Simulation summary

Task: estimate the Stillinger-Weber (force field) result for Hg2Cd5S7 in I-4m2.
Answer: bulk modulus 63 GPa

Q: What does EAM (force field) give for Ta₆WMo in #139?
A: The bulk modulus is 209 GPa.

Q: What does r2SCAN+rVV10 give for MoTe2 in C2/m?
A: The bulk modulus is 38 GPa.
Measurements on MoTe2 (P63/mmc) find a bulk modulus of 39.41 GPa (powder, synchrotron X-ray diffraction in a diamond anvil cell).

Q: What does DFT (r2SCAN) give for Sr₂AgSn in #11?
A: The bulk modulus is 32 GPa.

Task: estimate the MACE-MPA-0+D3(BJ) (machine-learned potential) result for Pb₃Mg₂S₄Se in #160.
Answer: bulk modulus 61 GPa

Q: What does DFT-PBEsol give for Au₃Cu₃Sn₂ in #47?
A: The bulk modulus is 128 GPa.

Task: estimate the PET-MAD-S 1.6 (machine-learned potential) result for Sr5PbSe6 in P-31m (on the lattice of Sr5PbTe6).
Answer: bulk modulus 17 GPa

Q: What does DFT-PBEsol give for V₂MoFe in #225?
A: The bulk modulus is 249 GPa.